First-principles data

formula	symmetry	system	theory	remark	result	expt.
Ba2ZrS2Te2	I4/mmm	uniaxially strained by -1.5% along [001]	HSE06 hybrid DFT	-	calculated minimum direct band gap 0.577 eV; ΔE vs. the undeformed cell 1.597 meV atom⁻¹; uniaxial stress (tension positive) -1.169 GPa	-
stibnite Sb2S3	Pnma	-1.5% biaxial strain in the (100) plane	mBEEF	-	calculated minimum direct band gap 1.628 eV	unstrained Sb2S3 (Pnma): smallest direct gap = 1.72 eV (single crystal, direct, optical absorption)
Zr-Pd-Ga compound ZrPdGa	P6_3/mmc	-	HSE06 hybrid DFT	-	B0 136 GPa	-
titanium gallium bromide (TiGaBr6)	R-3	-	r2SCAN+SOC	-	density of states N(E) averaged over approximately EF ± 0.2 eV 0.295 states/eV per atom	-
VNi	I41/amd	-	HSE06 hybrid DFT	-	total magnetic moment per atom 0.90 μB/atom	-
Ag-Pb compound Ag8Pb	I4/mmm	-	vdW-DF2	-	formation energy from the elements 0.04 eV atom⁻¹	-
zirconium titanium niobium nitride (ZrTi2NbN4)	R3m	-	SevenNet-0 (machine-learned potential)	without LO-TO splitting	highest optical phonon frequency at Γ 560 cm-1	-
NaCu2AsSe4	P-42m	-	PET-OMAD-S (machine-learned potential)	-	average volume per atom 23.4 Å^3/atom	-
Sr-Au-Ag compound Sr4AuAg3	Pmm2	-	r2SCAN+rVV10	-	formation energy from the elements -0.40 eV atom⁻¹	-
C9H9ClO3	P2_1	P = 1 GPa	r2SCAN+D3(BJ)	-	average volume per atom 9.2 Å^3/atom	C9H9ClO3 (P21) at ambient pressure: volume = 10.29 Å³/atom (122 K, diffraction)
TlPbI2Br	Pmmm	P = 1 GPa	r2SCAN meta-GGA	-	unit-cell parameter a 4.281 Å; lattice parameter b 5.677 Å; c lattice constant 8.412 Å; calculated density 6.054 g cm⁻³; mean NN distance 3.218 Å; distance from bromine to the closest atom in its first coordination shell 2.838 Å	-
ordered K2LiAl0.5Ga0.5P2	I222	-	DFT (PBEsol)	-	effective mass of electrons 0.68 m_0	-
cubic CaRuO3	Pm-3m	-	optB88-vdW	-	total magnetic moment per atom 0.28 μB/atom	-
barium lanthanum oxide (Ba2La2O5)	P2_1/c	-	DFT-LDA	doubtful: it includes the strain energy of another functional's geometry	formation energy from the elements -3.30 eV atom⁻¹	-
Sr2CoGe	R3m	-2% uniaxial strain along [0001]	HSE06 hybrid DFT	-	density of states N(E) averaged over approximately EF ± 0.2 eV 0.810 states/eV per atom	-
yttrium scandium aluminum nitride (Y3Sc3Al2N8)	R3m	-	r2SCAN+D3(BJ)-ATM	-	average volume per atom 11.7 Å^3/atom	-